First-principles data

1. orthorhombic AgAu2Y3Cd2Mg in Ama2: HISS calculated energy gap 0.00 eV
2. orthorhombic RhSrO3 in Imma: PBEsol calculated energy gap 0.00 eV
3. Mg2Ga in P-62c, at 4 GPa: r²SCAN calculated energy gap 0.00 eV
4. rhombohedral Ag3AsO3 in R3c, +1.5% isotropic strain within the (0001) plane: TASK calculated energy gap 2.55 eV
5. monoclinic AgCNS, -1.5% isotropic strain within the (100) plane: LAK calculated energy gap 2.90 eV; vs experiment: AgCNS (C2/c): band gap = 3.4 eV (powder, nanostructure, diffuse reflectance)
6. orthorhombic CoIr2Y2 in Immm, at 15 GPa: MS1 calculated energy gap 0.00 eV
7. monoclinic PbNiK2O4 in P2/m, spin-unpolarized: HISS calculated energy gap 1.42 eV
8. Cd3ZnSe3Te in Pm: evGW@r²SCAN calculated energy gap 1.87 eV
9. SnS2O8 in C2/m, at 1 GPa: evGW0@r²SCAN calculated energy gap 6.42 eV
10. palmierite-type Nb2Ba3O8, at 1.5 GPa: HSE06 calculated energy gap 6.22 eV
11. Mg3Cd2ZnTe6 in P-4m2, +1.5% uniaxial strain along [001], other dimensions held: HSE06 calculated energy gap 2.27 eV
12. rhombohedral Ni2PdCo5 in R3m, at 15 GPa: PBEsol+DMFT calculated energy gap 0.00 eV
13. orthorhombic HgCdSSe in P2221: r²SCAN calculated energy gap 0.33 eV
14. trigonal CaNaSbCl6 in P312: B3PW91 calculated energy gap 4.66 eV
15. orthorhombic Ag3Mg in Pmmn: LDA calculated energy gap 0.00 eV
16. rhombohedral MoSi4C5 in R3m: GFN1-xTB (tight binding) calculated energy gap 0.00 eV